First-principles data

Q: What does PET-OMat-S (machine-learned potential) give for SnHg3Se4 in I4/mmm?
A: The mean atomic volume is 25 Å³ per atom.

Q: What does LDA give for zinc diphosphide (ZnP2) in R3m (+0.5% biaxial strain in the (11-20) plane)?
A: The mean atomic volume is 15 Å³ per atom.
Experiment gives unstrained ZnP2 (P43212) a volume of 19.82 Å³/atom (diffraction).

Task: estimate the AM05 result for NbRu2Al in P4/mmm.
Answer: mean atomic volume 14 Å³ per atom
As measured, NbRu2Al (Fm-3m) has a volume of 14.43 Å³/atom (diffraction).

Task: estimate the BLYP result for HfCuSi2 in P4/nmm.
Answer: mean atomic volume 16 Å³ per atom